First-principles data

Calculations on TlHF2 (R-3m) (+1% uniaxial strain along [0001]) with vdW-DF3-opt2 yield an elastic strain energy of 0.070 meV per atom and a stress along the uniaxial loading direction (positive for tension) of 0.139 GPa.
With rVV10, we obtain for monoclinic ZrSe2Br2 (C2/m) (-3.6% biaxial strain in the (001) plane, other dimensions held) a softest optical mode frequency at q = 0 (negative if unstable) of 61.33 cm^-1.
With PET-OMat-S (machine-learned potential), we obtain for monoclinic TaMo2CN2 (Cm) (remark: without LO-TO splitting) a highest-frequency Γ mode without LO–TO splitting of 671 cm^-1.
Calculations on hexagonal Zr2W3N5 (zirconium tungsten nitride) (P-6m2) (on the lattice of Ti2W3N5) with DFT (PBEsol) yield a phonon-limited basal-plane resistivity at 300 K of 23.58 micro-ohm cm, a c-axis ρe-ph at 300 K of 67.54 micro-ohm cm, an electron-phonon coupling strength λ of 0.348 and an electron mean free path (EMFP) at 300 K of 7.313 nm.
With TM, we obtain for RuPtAgAl (F-43m) an enthalpy of formation of -0.14 eV/atom.
Calculations on spinel MgV2O4 (Fd-3m) (+0.8% uniaxial strain along [001]) with DFT (PBEsol) (remark: not the ground state) yield a mean density of states in a window of roughly ±0.4 eV centred on EF of 0.646 states/eV per atom, a spin polarization near EF of 73.29 %, a maximum local spin moment of 1.507 Bohr magnetons, an elastic strain energy of 0.202 meV per atom and a stress along the uniaxial loading direction (positive for tension) of 0.698 GPa. When MgV2O4 (Fd-3m) is measured, the ordered moment is 0.47 μB (for V, the component along c, at a low temperature, by neutron diffraction, on a single crystal).
Calculations on orthorhombic CaTe3 (calcium telluride) (Aea2) with DFT (r2SCAN) yield an enthalpy of formation of -0.80 eV/atom.
Calculations on monoclinic SnGe2Se6 (C2/c) with DFT (r2SCAN) (remark: doubtful) yield an orientationally averaged effective hole mass (harmonic average) of 0.897 m₀.
Calculations on monoclinic InAl3AsSb3 (Cm) with DFT (r2SCAN) (remark: without LO-TO splitting) yield a highest-frequency Γ mode without LO–TO splitting of 345 cm^-1.
Calculations on KRbNa2S2 (P4mm) with WC yield an average electron effective mass of 0.28 m₀.
Calculations on TiSn3S3Se5 (P3m1) (+1.6% uniaxial strain along [1-100], other dimensions held) with HSE06+D3(BJ) (remark: doubtful: the cells may differ in a second way, such as a distortion that only some of them made, so their differences needn't come from the stated change) yield a computed bandgap of 0.99 eV.
Calculations on cubic intermetallic MgZnGa (F-43m) with DFT (PBEsol) yield a C44 of 31.32 GPa, a direction-averaged Drude plasma frequency of 7.282 eV, a directionally averaged resistivity–mean free path product of 10.40 10⁻¹⁶ Ω m², a Poisson's ratio (Voigt–Reuss–Hill average) of 0.294, an isotropic aggregate VP of 4.435 km s⁻¹ and a shear sound speed (polycrystalline) of 2.396 km s⁻¹.